DFT results

According to optB88-vdW, a sheet of NbSe2 (space group P63/mmc) (2 layers) has a work function of 5.7 eV. When NbSe2 (P63/mmc) is measured, the work function is 5.9 eV.
At the PBE+D3 level, a 2D form of CdSnS3 (space group R3m) (thickness of 3 layers) (remark: doubtful) shows a work function of 6.7 eV.
At the AM05 level, the InGaSb2 (010) surface (space group Cm) (14.1 Å thin film) shows a work function of 4.1 eV.
According to PBE, the full-Heusler LiPd2Ge (110) surface (4.2 Å thin film) has a work function of 3.8 eV.
According to PBE, the SrVN2 (010) surface (space group P21/c) (7.3 Å thin film) has a work function of 2.8 eV.
At the PBEsol level, the AuCuSb2 (10-10) surface (space group P-3m1) (14.9 Å thin film) shows a work function of 4.4 eV.
According to PBE+D3, the rock-salt indium nitride (001) surface (space group Fm-3m) (7.1 Å thin film) has a work function of 4.3 eV.
At the LDA level, the CoNiAl2 (110) surface (space group P4/mmm) (10.2 Å thin film) (remark: doubtful) shows a work function of 5.0 eV.
According to LDA, the Ni3Sn2Bi2 (110) surface (space group C2/m) (3.9 Å thin film) has a work function of 4.2 eV.
According to SCAN, the (001) surface of PdSeS (space group P21/c) (11.4 Å film) has a work function of 5.1 eV.
At the PBEsol level, a sheet of FePS3 shows a work function of 4.9 eV.
At the PBEsol level, the Sc2Ni2Sn (100) surface (space group P4/mbm) (7.0 Å thin film) shows a work function of 3.5 eV.
According to r2SCAN, the TaTiRu2 (110) surface (space group P4/mmm) (8.8 Å thin film) has a work function of 4.7 eV.
At the r2SCAN level, the Hf3ZrN4 (010) surface (space group C2/m) (4.8 Å thin film) shows a work function of 3.5 eV.
According to SCAN, Ge substituting for Bi in a sheet of SnBiSbSe4 (1 in 4) (remark: doubtful) has a work function of 5.5 eV.
According to PBE, the (100) surface of CoAl6 (space group C2/m) (4.3 Å film) has a work function of 4.3 eV.
According to PBEsol, the (11-20) surface of TaCu (space group R-3m) (8.3 Å film) has a work function of 3.8 eV.
According to PBEsol, a (0001) slab of GaAs (gallium arsenide) (space group R-3m) (13.3 Å thin film) has a work function of 4.1 eV. Experimentally, GaAs (F-43m) has a work function of 4.7 eV.
At the PBEsol level, the orthorhombic platinum silicide (001) surface (8.9 Å thin film) shows a work function of 4.9 eV. Measurements on PtSi (Pnma) find a work function of 4.97 eV.
According to vdW-DF-cx, the CrMoCN (11-20) surface (space group P3m1) (8.4 Å thin film) (remark: doubtful) has a work function of 4.2 eV.
At the PBEsol+D3 level, a sheet of Cu3Bi2 (space group P-3m1) (2 layers) shows a work function of 4.2 eV.
At the LDA level, a slab model of the (0001) surface of Cu (copper) (~10 Å thick, outermost Cu replaced by Co) shows a work function of 5.5 eV.
According to AM05, the LiSc (110) surface (space group P4/mmm) (12.5 Å thin film) has a work function of 2.4 eV.
According to r2SCAN+D3(BJ)-ATM, a 2D form of 2H-tantalum disulfide (thickness of 3 layers) has a work function of 6.1 eV. When TaS2 (P63/mmc) is measured, the work function is 5.6 eV.
According to PBE, the PdNiSi2 (110) surface (space group P4mm) (4.6 Å thin film) has a work function of 4.7 eV.
According to LDA, the IrNi2Au (110) surface (space group Pmmm) (6.5 Å thin film) (remark: doubtful) has a work function of 5.6 eV.
According to RPBE, a slab model of the (100) surface of TiNiSi2 (slab thickness of about 8 Å, indexed in the ordered cell, Ti atoms nearest the surface replaced with Hf) has a work function of 4.0 eV.
At the PBE+D3(BJ) level, a 2D form of TaMoS4 (space group Pm) (1L nanosheet) shows a work function of 5.9 eV.
According to PBEsol, a sheet of NbW2S6 has a work function of 5.8 eV.
According to PBEsol, the (110) surface of Co2PtCu (space group Pmmm) (4.2 Å film) has a work function of 5.3 eV.
At the optB88-vdW level, the (110) surface of SrPd2BiP (space group I4mm) (6.6 Å film) shows a work function of 3.7 eV.
According to PBE, a (101) slab of Ta2Si (ditantalum silicide) (space group I4/mcm) (9.8 Å thin film) has a work function of 4.0 eV.